DFT results

[PBEsol+SOC] hexagonal ε-NbN, under 1.5 GPa pressure: average DOS within approximately ±0.2 eV of the Fermi level = 0.570 states/eV per atom
[BEEF-vdW] SnPAs2 in R3m: mean atomic volume = 24.7 Å3/atom
[HSE06] rubidium lanthanum bismuth telluride Rb2LaBiTe4 in P2/m, under 1 GPa pressure: computed smallest direct gap = 2.247 eV, direction-averaged hole mass mh (harmonic mean) = 0.552 m_0
[r²SCAN] HfTiCu in P4/nmm, +0.75% biaxial strain in the (110) plane: average DOS within approximately ±0.2 eV of the Fermi level = 0.493 states/eV per atom, elastic strain energy = 1.006 meV per atom, average in-plane stress (tensile positive) = 1.411 GPa
[HSE06] Sc4SbTe4 in C2/m, +2% uniaxial strain along [001], other dimensions held: computed E_gap = 0.00 eV
[r²SCAN] NiPd3Ge4 in Pm: mean Ni-site bond distance (CN = 10) = 2.653 Å
[HSE06] Tl2PdIr2FeTi2 in P-4m2: computed E_gap = 0.00 eV
[GGA-PBEsol] AlCuSSe in Pc, ordered P1 structure with 50% unlike-atom pairs (remark: doubtful: it relaxed to a cell whose proportions differ from the given one's by over 8%): mean atomic volume = 19.6 Å3/atom
[r²SCAN] Ba6Ni5S15 in R32: mean atomic volume = 22.9 Å3/atom
[HSE06] Ir2NiCuAl6 in Amm2 (remark: doubtful: it includes the strain energy of another functional's geometry): formation enthalpy = -0.67 eV/atom
[LAK] GeZrO3 in P4mm: mean atomic volume = 14.6 Å3/atom
[PET-MAD-S 1.6+D3(BJ) (machine-learned potential)] Sr2ZnPBi in Cmc21: wavenumber of the lowest-lying optical phonon at the Brillouin zone centre (negative if imaginary) = 51.23 1/cm
[r2SCAN+D3(BJ)] C3H5NS2 in P-1, at 1.5 GPa: direction-averaged hole mass mh (harmonic mean) = 1.090 m_0
[PBEsol+D3(BJ)-ATM] Nb2Se3 in P21/m, +2.4% biaxial strain in the (100) plane: mean atomic volume = 19.4 Å3/atom [measured: unstrained Nb2Se3 (P21/m): volume 20.02 Å³/atom (diffraction)]
[GGA-PBEsol] copper rhodium telluride CuRh2Te4 in Fd-3m: formation enthalpy = -0.34 eV/atom
[r²SCAN] zinc vanadium selenide Zn2VSe4 in I-4, under biaxial strain of +1.2% in the (001) plane: average DOS within approximately ±0.2 eV of the Fermi level = 0.303 states/eV per atom, spin polarization near EF = 100 %, highest spin magnetic moment among all atomic sites = 1.254 μ_B, elastic strain energy = 1.079 meV per atom, average in-plane stress (tensile positive) = 0.657 GPa
[vdW-DF-cx] ordered Ta0.2Nb0.8Ru in P2/m, uniaxial ε_[001] = +2.4%, ε⊥ = 0: average DOS within approximately ±0.2 eV of the Fermi level = 0.689 states/eV per atom
[PET-MAD-S 1.6 (machine-learned potential)] Cs2AlF6 in P-3m1, at 15 GPa: bulk modulus = 102 GPa
[MS-PBEl] MoZr3CN3 in P4/mmm: formation enthalpy = -1.12 eV/atom
[GGA-PBEsol] EuZnIn in Imm2, -0.8% biaxial strain in the (001) plane: lattice parameter a = 4.703 Å, lattice constant b = 7.438 Å, lattice parameter c = 8.091 Å, calculated density = 7.795 g/cm³, average distance from each atom to its closest neighbor = 2.891 Å, shortest In–neighbor distance in the first coordination shell = 2.726 Å
[HSE12] In2Cu2Rh4BC in I4/mmm, applied [110]–[001] shear of +4.5%: average DOS within approximately ±0.2 eV of the Fermi level = 0.159 states/eV per atom, elastic strain energy = 2.778 meV per atom, shearing stress = 1.500 GPa
[r²SCAN] strontium zirconium titanium oxide Sr2ZrTiO6 in P4/mmm: mean atomic volume = 13.2 Å3/atom
[LDA+U] SnMgSSe in P63mc, lattice fixed to that of CdSnSSe: computed E_gap = 1.16 eV
[optB88-vdW] bismuth sulfide BiS in P-3m1 (remark: doubtful): average DOS within approximately ±0.4 eV of the Fermi level = 0.152 states/eV per atom
[HSE06] Ga2CdO4 spinel, under 4 GPa pressure: lattice parameter a = 8.572 Å, calculated density = 6.661 g/cm³, average distance from each atom to its closest neighbor = 2.018 Å, mean Ga-site bond distance (CN = 6) = 2.000 Å [measured: Ga2CdO4 (Fd-3m) at ambient pressure: a = 8.59 Å (powder, diffraction); Ga2CdO4 (spinel, Fd-3m) at ambient pressure: density 6.62 g/cm³ (X-ray density)]
[rVV10] C6H8I4Hg2N2 in P-1: formation enthalpy = -0.24 eV/atom
[HSE06] Ag2KPCl6 in R3: computed smallest direct gap = 4.044 eV
[LDA] Pd-Cd compound Pd7Cd in Fm-3m: average DOS within approximately ±0.2 eV of the Fermi level = 1.490 states/eV per atom
[GGA-PBEsol] ZnHgBe2SeTe3 in Pmm2: computed E_gap = 0.93 eV
[r2SCAN+D3(BJ)] TiSHCl in R3m: formation enthalpy = -1.31 eV/atom
[TPSS] Ag-Cu compound Ag9Cu in P4/m (remark: doubtful: it includes the strain energy of another functional's geometry): formation enthalpy = 0.03 eV/atom
[GGA-PBEsol] Ni3Cu2Ga in Cmmm: mean atomic volume = 11.1 Å3/atom